Measurements on Mn3GaN (Pm-3m) find a volume of 11.85 Å³/atom (diffraction). We ran DFT-HSE06 on tetragonal manganese gallium nitride (Mn3GaN) [P4/mmm, tetragonal] (remark: not the ground state) and found that its volume per atom is 13.9 A^3/atom.
We ran DFT-HSE06 on triclinic Sr4ZrPb3O12 [P-1, triclinic] (under biaxial strain of -0.8% in the (010) plane) and found that its calculated band gap is 2.36 eV.
We ran HSE12+SOC on orthorhombic BaSr3Bi2O [Immm, orthorhombic] and found that its isotropic aggregate V_S is 2.040 km s⁻¹ and its Debye temperature (elastic) is 209.5 K.
We ran DFT-HSE06 on tetragonal Pd2InSn [P4/mmm, tetragonal] and found that its incompressibility is 119 GPa.
Experiment gives NbP (tetragonal, I41md) a density of 6.5 g/cm³ (298 K). We ran DFT-PBEsol on orthorhombic niobium phosphide (NbP) [Pnma, orthorhombic] and found that its volumetric mass density is 6.481 g/cm3, its mean nearest-neighbour (NN) spacing is 2.482 Å, its a-axis length is 5.966 Å, its lattice constant b is 3.299 Å, its c-axis lattice parameter is 6.451 Å and its average of the 6 shortest interatomic distances from the Nb site is 2.563 Å.
When hexagonal CaAuSb [P6_3mc, hexagonal] is calculated with DFT-PBEsol, the elastic stiffness constant C33 is 62.70 GPa, the elastic stiffness constant C44 is 39.36 GPa, the Voigt-Reuss-Hill Poisson ratio ν_VRH is 0.281, the polycrystalline longitudinal sound velocity is 3.566 km s⁻¹, the isotropic aggregate V_S is 1.969 km s⁻¹ and the Debye temperature (elastic) is 227.3 K.
We ran PET-OMAD-S (machine-learned potential) on rhombohedral In5Al2AsSb6 [R3m, rhombohedral] and found that its ΔH_f is -0.10 eV/atom.
We ran DFT-HSE06 on rhombohedral NaLi4NBr2 [R-3m, rhombohedral] and found that its calculated minimum vertical band gap is 2.535 eV, its harmonic average of the effective mass of holes over crystal directions is 1.064 m0, its Voigt–Reuss–Hill shear modulus is 20.90 GPa, its E_Hill is 52.00 GPa, its elastic stiffness constant C11 is 62.45 GPa and its elastic stiffness constant C12 is 24.82 GPa.
We ran DFT-PBEsol on MgPb3Se3Te [R3m] and found that its elastic stiffness constant C13 is 15.65 GPa, its elastic stiffness constant C33 is 22.33 GPa, its elastic stiffness constant C44 is 13.21 GPa, its Voigt-Reuss-Hill Poisson ratio ν_VRH is 0.328, its polycrystalline longitudinal sound velocity is 2.461 km s⁻¹ and its isotropic aggregate V_S is 1.246 km s⁻¹.
We ran HSEsol on monoclinic In2SSe2 [Cm, monoclinic] and found that its calculated band gap is 1.04 eV.
We ran HISS on monoclinic PbCdSn2Se4 [P2/m, monoclinic] (uniaxial [100] strain of -1.5%) and found that its calculated band gap is 0.00 eV.
We ran DFT-HSE06 on orthorhombic vanadium monohydride (VH) [Cccm, orthorhombic] and found that its calculated band gap is 0.00 eV.
When rhombohedral InGaPSb [R3m, rhombohedral] is calculated with DFT-PBEsol (remark: without LO-TO splitting), the highest phonon wavenumber at q = 0 (without LO–TO splitting) is 337 cm-1.
When tetragonal SrPdAlSi2 [I-4m2, tetragonal] is calculated with DFT-PBEsol, the average DOS within approximately ±0.2 eV of the Fermi level is 0.234 states/eV per atom, the Voigt–Reuss–Hill shear modulus is 57.44 GPa, the E_Hill is 143.7 GPa, the elastic stiffness constant C11 is 162.2 GPa, the elastic stiffness constant C12 is 50.10 GPa and the elastic stiffness constant C13 is 64.19 GPa.
Experiment gives unstrained InS (orthorhombic, Pnnm) a band gap of 2.07 eV (4.2 K). We ran B1WC on rhombohedral indium monosulfide (InS) [R-3m, rhombohedral] (under biaxial strain of -2% in the (0001) plane) and found that its calculated band gap is 1.99 eV.
When TaNiAl [Imma] is calculated with RPA@r²SCAN, the ΔH_f is -0.43 eV/atom.
Experimentally, TiRh (P4/mmm) has a volume of 14.95 Å³/atom (diffraction). We ran DFT-r2SCAN on monoclinic TiRh [P2/m, monoclinic] and found that its volume per atom is 14.7 A^3/atom.
When NaCu3SSe [P3m1] is calculated with r²SCAN+SOC, the m_e* is 0.28 m0.
We ran DFT-PBEsol on monoclinic Y2CoGe3 [Cm, monoclinic] and found that its calculated band gap is 0.00 eV.
We ran DFT-PBEsol on monoclinic Zr2MoTiSi4 [Pm, monoclinic] and found that its Debye temperature (elastic) is 534.0 K.
We ran r²SCAN+rVV10 on CdAlAsO [Pca21] and found that its harmonic average of the effective mass of holes over crystal directions is 0.579 m0.
When cubic HfNiCuIn [F-43m, cubic] (-3% equibiaxial strain in (001), other strain components zero) is calculated with DFT-PBEsol, the lowest zone-centre optic mode frequency (negative when imaginary) is 153.5 cm-1.
We ran DFT-PBEsol on rhombohedral In2Ga2AlP5 [R3m, rhombohedral] and found that its harmonic average of the effective mass of holes over crystal directions is 0.213 m0.
We ran DFT-r2SCAN on rhombohedral MnHfF6 [R-3, rhombohedral] and found that its volume per atom is 17.2 A^3/atom.